1. orthorhombic Rh5Ti (Cmmm, no. 65), -1% axial strain in the [001] direction: HISS computed VBM–CBM gap 0.00 eV
2. NbCd3 (Pm-3m): optPBE-vdW computed VBM–CBM gap 0.00 eV
3. hexagonal AlCu2Ca (P6_3/mmc, no. 194), in the BaCu2Al lattice: HSE06 hybrid DFT computed VBM–CBM gap 0.00 eV
4. Ta2MoO8 (Cmm2): AM05 computed VBM–CBM gap 1.35 eV
5. orthorhombic Al3La (Pmmn, no. 59): HSE06 hybrid DFT computed VBM–CBM gap 0.00 eV
6. tetragonal Cu3CrAs2 (P-4m2, no. 115): r2SCAN+SOC computed VBM–CBM gap 0.00 eV
7. tetragonal SiGeS4 (I4_1/a, no. 88): HSE06+D3(BJ) computed VBM–CBM gap 2.28 eV
8. trigonal Al2TiSr3O9 (P-3m1, no. 164), -1% biaxial strain parallel to (0001): HSE06 hybrid DFT computed VBM–CBM gap 0.00 eV
9. Cs2SnCl3Br (I4mm): DSH+SOC computed VBM–CBM gap 2.63 eV
10. YCuInGa4 (P4/mmm): r2SCAN meta-GGA computed VBM–CBM gap 0.00 eV
11. cubic SiC2N4 (Pn-3m, no. 224), P = 1 GPa: HSE06 hybrid DFT computed VBM–CBM gap 5.58 eV
12. monoclinic LaCN2Br (P2_1/m, no. 11): r2SCAN50 computed VBM–CBM gap 7.35 eV
13. hexagonal Nb3C2As (P6_3/mmc, no. 194): HSE06 hybrid DFT computed VBM–CBM gap 0.00 eV
14. trigonal HgNaRbF6 (P312, no. 149): SOGGA computed VBM–CBM gap 0.00 eV
15. tetragonal Rh4TiMg3 (P4/mmm, no. 123): MS1 computed VBM–CBM gap 0.00 eV
16. cubic PdRb2H6 (Fm-3m, no. 225): r2SCAN+D3(BJ)-ATM computed VBM–CBM gap 3.81 eV
17. rhombohedral Sr2OS (R-3m, no. 166): HSE06 hybrid DFT computed VBM–CBM gap 3.48 eV
18. tetragonal BiIn2Sb (P-4m2, no. 115): TASK computed VBM–CBM gap 0.00 eV
19. Na2ThBr3Cl3 (P31m): rVV10 computed VBM–CBM gap 3.99 eV
20. orthorhombic Ni2TiSi2 (Fmmm, no. 69): HISS computed VBM–CBM gap 0.00 eV
21. Cu3Ti-type SnCu3, -3.6% equibiaxial strain in (010), other strain components zero: TM computed VBM–CBM gap 0.00 eV [lab value: unstrained SnCu3 (Cmcm): band gap = 0 eV (metallic, no gap)]
22. hexagonal CuTi4C2Sb (P-6m2, no. 187): HSE06 hybrid DFT computed VBM–CBM gap 0.00 eV
23. tetragonal Sn2Mg2Sr (I4/mmm, no. 139), +2.4% axial strain along [110] at fixed cross-section: rev-vdW-DF2 computed VBM–CBM gap 0.00 eV
24. orthorhombic Mg2BeO3 (Imm2, no. 44): HISS computed VBM–CBM gap 6.90 eV
25. rhombohedral Cd5Mg2STe6 (R3m, no. 160): HSE06 hybrid DFT computed VBM–CBM gap 1.28 eV
26. LiAuP2 (Cm): r2SCAN meta-GGA computed VBM–CBM gap 0.17 eV
27. tetragonal Ru2HfB2 (I4/mmm, no. 139), P = 4 GPa: DFT-LDA computed VBM–CBM gap 0.00 eV
28. monoclinic Ga4SrO7 (C2/c, no. 15), +0.8% axial strain in the [001] direction: HSE06 hybrid DFT computed VBM–CBM gap 4.37 eV
29. SnSi3 (P3m1): HISS+SOC (remark: doubtful) computed VBM–CBM gap 0.22 eV
30. rhombohedral CuCo3NbTa (R3m, no. 160), +1.5% biaxial strain parallel to (0001): DFT (PBEsol) computed VBM–CBM gap 0.00 eV
31. rhombohedral TiZrNi2O6 (R3, no. 146): evGW0@r2SCAN computed VBM–CBM gap 4.51 eV
32. monoclinic NiCuBa2O4 (C2/m, no. 12): evGW0@r2SCAN computed VBM–CBM gap 2.23 eV